At the PBE level, ordered In0.4Ga0.6As (R3m, rhombohedral) (+2% (0001) biaxial strain) shows a perpendicular strain ε⊥ along the (0001) normal of -0.942 %.
At the PBEsol level, ordered Sn0.125Si0.875 (Cm, monoclinic) (under uniaxial strain of +4.5% in the [100] direction, other dimensions fixed) shows a ΔE vs. the undeformed cell of 20.92 meV atom⁻¹ and a uniaxial stress σ (positive in tension) of 6.688 GPa.
At the WC level, VNbO4 (P-4m2, tetragonal) (remark: doubtful: it includes the strain energy of another functional's geometry) shows a ΔHf of -2.54 eV atom⁻¹.
At the PET-OMat-S (machine-learned potential) level, CuIr3Ni2 (P3m1, trigonal) shows a lowest zone-center optical phonon frequency (negative if imaginary) of 45.80 cm-1.
At the GFN1-xTB (tight binding) level, 8H-SiC (P63mc, hexagonal) ((10-10) in-plane biaxial strain of +1.6%, no out-of-plane cell relaxation) shows a hole eff. mass (directional harmonic avg.) of 0.987 m_0. As measured, SiC (6H, P63mc) has a hole mass of 1 m_e (p-type, Hall measurements).
According to r2SCAN, GaSc2Al3N6 (Amm2, orthorhombic) has a ΔHf of -1.40 eV atom⁻¹.
At the PBE level, GaIn3O6 (Cm) (remark: doubtful) shows a hole eff. mass (directional harmonic avg.) of 1.458 m_0.
At the GW (G0W0@PBE) level, AlGaO3 (R32, rhombohedral) shows a computed bandgap of 5.90 eV. In the lab, AlGaO3 (alloy, R-3c) shows a band gap of 6.45 eV (film, XPS energy-loss onset).
According to PBEsol, a two-dimensional crystal of Tl2O (isotropic in-plane strain of +1.5%) has an electron affinity of 4.02 eV.
At the PBE level, ordered Sr0.5Ba0.5TiO3 (Amm2, orthorhombic) (remark: without LO-TO splitting) shows a highest optical phonon frequency at Γ of 687 cm-1.
At the PET-OMat-S (machine-learned potential) level, ZrMnSi2 (Pmn21) shows a B0 of 137 GPa.
At the LAK level, a two-dimensional crystal of InScSTe2 (isotropic in-plane strain of +1%) (remark: doubtful) shows an ionization potential (IP) of 5.40 eV.
According to PET-OMat-S (machine-learned potential), Ba2LaNbO6 (Fm-3m) has a speed of sound (longitudinal, polycrystalline) of 5.489 km s⁻¹, a transverse wave speed cT in a polycrystalline solid of 2.716 km s⁻¹ and a θD from the mean sound velocity of 353.6 K.
According to LDA, CuAu-ordered GaAlAs2 (P-4m2) (-1% uniaxial strain along [001]) (remark: doubtful) has a static dielectric constant κ of 13.3.
At the PBE level, NiMo (Pm-3m, cubic) shows a density ρ of 9.599 g cm⁻³, a mean nearest-neighbour (NN) spacing of 2.590 Å, an a-axis length of 2.991 Å and an average of the 8 shortest interatomic distances from the Mo site of 2.590 Å.
At the SevenNet-0 (machine-learned potential) level, hexagonal MnSb (-1% (0001) biaxial strain) shows a ΔE vs. the undeformed cell of 1.306 meV atom⁻¹ and a mean in-plane stress σ∥ (positive = tensile) of -1.055 GPa.
At the PBEsol level, L12-ordered Fe3Pt shows an electronic density of states near the Fermi level (within about 0.2 eV) of 1.155 states/eV per atom, a spin polarization ratio near the Fermi energy of -35.28 % and a maximum spin magnetic moment on a single atom of 2.520 μ_B. Measurements on it find an ordered moment of 2.7 μB (for Fe).
At the PBE level, PbCO3 (Pnma) shows a computed Eg (direct) of 3.294 eV. In the lab, PbCO3 (Pnma) shows a band gap of 4.4 eV.
According to HSE06@PBE, LaYAl2O6 (P4/mmm, tetragonal) has a computed Eg (direct) of 5.355 eV.
At the PBEsol level, ZrNbO4 (P-4m2, tetragonal) shows an electronic density of states near the Fermi level (within about 0.2 eV) of 0.637 states/eV per atom.
According to PBE+D3(BJ), As (C2/m, monoclinic) has a cell volume per atom of 19.5 Å3/atom. As measured, As (R-3m) has a volume of 21.33 Å³/atom (78 K, diffraction).
At the PBEsol level, YScO3 (R3c, rhombohedral) shows a cell volume per atom of 12.6 Å3/atom.
According to PET-OMAD-S (machine-learned potential), ordered Ta0.5Nb0.5C (P-6, hexagonal) has a G_VRH of 121.2 GPa, a VRH Young's modulus of 315.8 GPa, a second-order elastic constant C11 of 397.5 GPa, a second-order elastic constant C12 of 216.0 GPa, a second-order elastic constant C13 of 148.0 GPa and a second-order elastic constant C33 of 590.1 GPa.
According to r2SCAN, Sr3HfTi2O9 (P4/mmm, tetragonal) (at 12 gigapascals) (remark: doubtful) has a hole eff. mass (directional harmonic avg.) of 1.209 m_0.